According to rigid-ion Morse (force field), Mg1 O3 Zn2 (P3m1) has a volume per atom of 11.8 A^3/atom.
At the PBEsol level, N substituting for C (next to 3 Si and 1 Sn) in GeSi2C2Sn (P3m1) (1 in 8) shows a mean density of states in a window of roughly ±0.4 eV centred on E_F of 0.112 states/eV per atom.
At the PBE level, ZrTiO4 (C2/m) shows a theoretical band-gap energy of 2.77 eV. In experiments on ZrTiO4 (alloy, Pbcn), the band gap is 3.65 eV (diffuse reflectance at room temperature).
At the PBE+D3 level, the (0001) surface of dhcp aluminum (P6₃/mmc) (16.2-Å-thick slab) shows a mean density of states in a window of roughly ±0.2 eV centred on E_F of 0.467 states/eV per atom.
At the MACE-MPA-0+D3(BJ) (machine-learned potential) level, an isolated sheet of Sb₂Te₃ (antimony telluride) (R3̄m) (layer count 1) shows a cleaving energy of 0.51 J m⁻².
At the r2SCAN level, K2PtCl6-type rubidium hexachlorotitanate shows a volume per atom of 27.6 A^3/atom. As measured, it has a volume of 27.13 Å³/atom (diffraction).
According to r2SCAN+D3(BJ), an isolated sheet of H1 Si1 (P3̄m1) (layer count 1) has a distance between the outermost atomic planes of 3.706 Å and a unit-cell edge length a of 3.854 Å.
According to PW91, the (0001) surface of Pd3 Zn1 (P6₃/mmc) (4.5-Å-thick slab) has a theoretical band-gap energy of 0.00 eV.
According to PBEsol, Mo1 Si4 W1 (Cmmm) (remark: doubtful) has a mean density of states in a window of roughly ±0.2 eV centred on E_F of 0.089 states/eV per atom.
According to LDA, InGaNAs (P3m1) has a mean density of states in a window of roughly ±0.4 eV centred on E_F of 0.091 states/eV per atom.
According to r2SCAN+rVV10, a neutral missing S atom (v(S)) (site 6 of 8) in Mo2 Nb1 S8 W1 (P1) (24-atom supercell) has a mean density of states in a window of roughly ±0.4 eV centred on E_F of 0.229 states/eV per atom.
According to PBEsol, the (100) surface of Ge1 Ni2 Y2 (Immm) (8.2-Å-thick slab) has a surface energy γ of 1.50 J m⁻².
According to PBE0@PBE, the (11-20) surface of GaAlSb2 (P3m1) (6.6 Å film) has a conduction band minimum below the vacuum level of 4.05 eV.
At the rigid-ion Morse (force field) level, Ti2SnGeO8 (Immm) shows a volume per atom of 10.6 A^3/atom.
At the LDA level, substitutional Cd on the Al site (Cd(Al)) in a sheet of AlS (aluminum monosulfide) (1 in every 18 substituted) (remark: doubtful) shows a net μ_spin per cell of 1 Bohr magnetons.
According to PBEsol, the (010) surface of zeta-Fe2N-type ditungsten carbide (9.1-Å-thick slab) has a work function Φ of 4.50 eV. In experiments on W2C (phase not stated), the work function is 4.58 eV (thermionic emission).
At the MACE-MPA-0 (machine-learned potential) level, the (112̄0) surface of Al1 O4 Sc1 Zn1 (R3m) (8.0-Å-thick slab) shows a surface energy γ of 1.12 J m⁻².
At the PBEsol level, a neutral missing K atom (v(K)) in C1 Ca1 F1 K1 O3 (P6̄m2) (28-atom host supercell, chemical potentials taken from the elemental phases) (remark: doubtful: it includes the strain energy of another functional's geometry) shows a ΔE_f of 4.50 eV.
At the LDA level, substitutional Sb on the S site (Sb(S)) in Pt2 S1 Se3 (P3m1) (1 in every 4 substituted) shows a mean density of states in a window of roughly ±0.4 eV centred on E_F of 0.262 states/eV per atom.
At the PET-OMat-S (machine-learned potential) level, the (001) surface of powellite (calcium molybdate) (11.6-Å-thick slab) shows a surface energy γ of 0.38 J m⁻².
At the PBE level, a (110)-oriented slab of Co1 Pt1 (t ≈ 11 Å, outermost Pt atoms replaced with Al) shows a theoretical band-gap energy of 0.00 eV.
At the LDA level, the (010) surface of Mg1 Pb1 S2 (Pmmn) (17.1-Å-thick slab) shows a conduction band minimum below the vacuum level of 3.49 eV.
According to LDA, Li₃FeF₆ (lithium hexafluoroferrate) (P3̄1m) has a unit-cell edge length a of 4.751 Å and a lattice parameter c of 4.761 Å.
At the PBE+D3(BJ) level, an isolated sheet of Hf1 Se1 Te1 (P3m1) (layer count 1) shows an average nearest-neighbor distance ⟨d_NN⟩ of 2.741 Å, a distance between the outermost atomic planes of 3.364 Å and a unit-cell edge length a of 3.823 Å.